Simulation summary

PET-MAD-S 1.6+D3(BJ) (machine-learned potential) run on S5SeSn3 (#156), +1.5% biaxial strain in the (0001) plane finished: volume = 23.8 Å³ per atom
MACE-MPA-0 (machine-learned potential) run on NiAs-type IrSb finished: volume = 19.8 Å³ per atom
PBEsol run on ordered Cd0.8Zn0.2S0.8Te0.2 (#44) finished: volume = 25.2 Å³ per atom
r²SCAN run on SrMgZnGa2 (I-4m2), +1.5% biaxial strain in the (110) plane finished: volume = 22.4 Å³ per atom
Stillinger-Weber (force field) run on ordered Hg0.2Zn0.8Se0.2Te0.8 (#160) finished: volume = 28.1 Å³ per atom
PET-OMAD-S (machine-learned potential) run on FeTi (#166) finished: volume = 12.4 Å³ per atom [measured: FeTi (Pm-3m): volume = 13.18 Å³/atom (diffraction)]
PBEsol run on RuTiV2 (#216), at 9 GPa finished: volume = 13.0 Å³ per atom
vdW-DF3-opt1 run on Sc2Se3 (#62), +3% biaxial strain in the (001) plane finished: volume = 21.2 Å³ per atom
LDA run on As4CaCd5 (#164) finished: volume = 22.1 Å³ per atom
r2SCAN+D3(BJ) run on Li2NaS4Ta (#111), +4.5% biaxial strain in the (001) plane finished: volume = 33.1 Å³ per atom
MACE-MPA-0+D3(BJ) (machine-learned potential) run on ordered KCaSb0.5As0.5 (#99) finished: volume = 33.9 Å³ per atom
rMS-RPBEl run on ordered Mg0.5Zn0.5O (#129), at 2 GPa finished: volume = 9.8 Å³ per atom
vdW-DF2 run on LuO6SbSn (#149) finished: volume = 13.7 Å³ per atom
HSE06 run on CaCuAsN (P4/nmm) finished: volume = 15.8 Å³ per atom
r²SCAN run on ordered Ba0.5Ca0.5 (#166) finished: volume = 52.9 Å³ per atom
r²SCAN run on Ca2H3Br (P-3m1) finished: volume = 15.0 Å³ per atom
rMS-RPBEl run on HfMgNi4 (#216) finished: volume = 13.0 Å³ per atom
PET-MAD-S 1.6 (machine-learned potential) run on AlZn3P2 (C2/m) finished: volume = 16.1 Å³ per atom
PET-OMat-S (machine-learned potential) run on Lu (#194), +2% biaxial strain in the (11-20) plane finished: volume = 30.4 Å³ per atom [measured: unstrained Lu (P63/mmc): volume = 29.69 Å³/atom (diffraction)]
PBEsol run on AgBr4Cs5 (#139) finished: volume = 47.2 Å³ per atom
r2SCAN-L run on Al2As4BGa (#156) finished: volume = 20.7 Å³ per atom
PBEsol run on Cd2PbS3 (#186) finished: volume = 27.6 Å³ per atom
r²SCAN run on Cl3W (#167) (remark: doubtful: a missing or small moment may come from starting with too little spin, or none) finished: volume = 21.1 Å³ per atom
r²SCAN run on HfMg2O4 (#227), at 4 GPa finished: volume = 11.0 Å³ per atom
r²SCAN run on Li2PbS3 (#44) finished: volume = 22.9 Å³ per atom
rVV10 run on CdI2-type SiS2 (P-3m1) finished: volume = 18.7 Å³ per atom [measured: SiS2 (I-42d): volume = 21.34 Å³/atom (diffraction)]
MACE-MPA-0 (machine-learned potential) run on C2Nb2V (#71) finished: volume = 12.2 Å³ per atom
HISS+SOC run on MgMo2Si2 (#127) finished: volume = 14.1 Å³ per atom
PET-OMAD-S (machine-learned potential) run on Ag5In (#189) finished: volume = 17.3 Å³ per atom
PET-OMAD-S (machine-learned potential) run on Pd2TiZn (#139) finished: volume = 14.3 Å³ per atom
PET-OMat-S (machine-learned potential) run on ordered YFe2Si1.5Ge0.5 (#38), +1.2% biaxial strain in the (001) plane finished: volume = 15.4 Å³ per atom
optPBE-vdW run on CGe2Si3 (#119) finished: volume = 17.7 Å³ per atom